TiNb (Cmmm) was studied in DFT (PBE), where its lattice constant a equals 3.262 Å, its lattice constant b equals 4.630 Å, its lattice constant c equals 4.641 Å, its density equals 6.669 g/cm³, its mean distance to the nearest neighbour equals 2.832 Å and its shortest distance between two atoms equals 2.832 Å.
Within HSEsol, Au on the Cd site in cadmium selenochromite (I4_1/amd) (substitution level 1/4) (remark: doubtful: the moment doesn't fit the electron count, so bands are partly filled on this k-mesh) is found to have a computed widest gap near the Fermi level of 0.860 eV, a computed gap between filled and empty levels of 0.000 eV, a net spin moment of the cell of 23.5 μB and a largest spin moment on one atom of 3.182 μB. In the lab, undoped CdCr2Se4 (spinel, Fd-3m) shows an optical gap of 1.35 eV (190 K, optical absorption edge).
Hf2ZrAl (Pmm2) was studied in DFT (PBE), where its density of states within about 0.4 eV of the Fermi level equals 0.915 states/eV per atom.
Within DFT (r2SCAN), neutral As on the Sb site in ordered AlAs0.75Sb0.25 (Pmm2) (supercell of 32 atoms) is found to have a mean outward shift of the defect site's first shell of neighbours of -0.144 Å and a largest shift of a host atom of 0.146 Å.
Within DFT (PBEsol), GaAl5As6 (Pm) is found to have a density of 3.954 g/cm³, a mean distance to the nearest neighbour of 2.458 Å, a lattice constant a of 6.951 Å, a lattice constant b of 4.019 Å, a lattice constant c of 9.832 Å and a β of the conventional cell of 90.05 °.
Within PBE+U, titanium orthosilicate (Pmn2_1) is found to have a volume of 9.5 Å³/atom.
Within GFN1-xTB (tight binding), In substituting for Mo in WMoS4 (Pmma) (1 in 4) (remark: doubtful: it relaxed to a cell whose proportions differ from the given one's by over 8%) is found to have a computed widest gap near the Fermi level of 0.622 eV and a computed gap between filled and empty levels of 0.000 eV. Experimentally, undoped WMoS4 (alloy, P63/mmc) has a band gap of 1.4 eV (photoluminescence at ambient conditions).
Within PET-OMAD-S+D3(BJ) (machine-learned potential), a neutral Te vacancy (site 5 of 6) in BiSb5Se3Te6 (Cm) (45-atom cell, from the pure elements) is found to have a formation energy of 1.61 eV.
an InAl2P3(11-20) slab (P3m1) (6.0 Å thick layer) was studied in DFT (PBE), where its computed band gap equals 0.63 eV.
a MoCrAl(110) slab (I4mm) (8.7 Å thick layer) was studied in DFT (PBE) (remark: doubtful: it includes the strain energy of another functional's geometry), where its surface energy equals 2.14 J/m2.
LiBiCl2Br2 (Cmmm) was studied in r²SCAN+rVV10, where its computed smallest direct gap equals 3.286 eV.
Ir on the Rh site in Li2RhGa (F-43m) (substitution level 1/8) was studied in DFT (PBEsol) (remark: doubtful), where its substitution energy equals 0.32 eV.
A neutral N vacancy (next to 3 In and 3 Sc) in Sc3InN4 (R-3m) (32-atom cell) was studied in DFT (PBE), where its computed widest gap near the Fermi level equals 0.474 eV and its computed gap between filled and empty levels equals 0.000 eV.
A freestanding sheet of ordered MoSe1.25S0.75 (Cm) (1-layer slab) was studied in rev-vdW-DF2 (remark: doubtful), where its ionization energy equals 5.64 eV.
Within hybrid DFT (HSE06), sodium sulfhydrate (P2_1/m) is found to have a computed band gap of 4.39 eV.
2H-tungsten(IV) telluride was studied in MS2, where its mean electron effective mass equals 0.42 m_e.
A slab model of the (110) surface of ordered Ta0.5Nb0.5Tc (approximately 9 Å thick, with Ti on the outermost Ta sites) was studied in DFT (PBEsol), where its density of states within about 0.2 eV of the Fermi level equals 0.870 states/eV per atom.
A freestanding sheet of WSeTe (P-3m1) (1-layer slab) was studied in rev-vdW-DF2 (remark: doubtful), where its electron affinity equals 4.09 eV.
Within DFT (PBE), Hg on the In site (next to 9 Al, 4 Cu and 2 In) in CuInAl (Amm2) (dopant: Hg, 8.33%) is found to have a density of states within about 0.4 eV of the Fermi level of 0.338 states/eV per atom.
Within DFT (PBEsol), a HfVO4(010) slab (Cmmm) (6.6 Å thick layer) is found to have a surface energy of 0.53 J/m2.
YScSi2O7 (C2) was studied in GW (G0W0 from PBE), where its computed band gap equals 7.68 eV.
Within DFT (LDA), a neutral N-on-Al antisite in Ti2AlN (P63/mmc) (32-atom cell) is found to have a density of states within about 0.4 eV of the Fermi level of 0.500 states/eV per atom.
A (010) film of WMoSi4 (about 8 Å thick ({001} on the underlying tetragonal axes), with Ge for the outermost Si) was studied in revPBE+SOC, where its computed band gap equals 0.00 eV.
Within DFT (LDA), a neutral vacancy on the Sn sublattice (site 3 of 3) in CdSn5O6 (Pmm2) (relative to the pure elements, supercell of 24 atoms) is found to have a formation energy of 2.61 eV.